DFT results

[GGA-PBEsol] tetragonal AgNa2InO2 in I4mm, tetragonal: volume = 16.9 Å³ per atom
[PET-OMat-S (machine-learned potential)] rhombohedral ordered In0.5Al0.5N in R3m, rhombohedral, under 1.5 GPa pressure: volume = 13.1 Å³ per atom
[r²SCAN] hexagonal AuScSi in P-6m2, hexagonal, (0001) biaxial strain, ε = -0.5%: volume = 17.6 Å³ per atom [experimental value: unstrained AuScSi (P-6m2): volume = 17.42 Å³/atom (diffraction)]
[GGA-PBEsol] orthorhombic PtTiSi2 in Pmmm, orthorhombic: volume = 13.9 Å³ per atom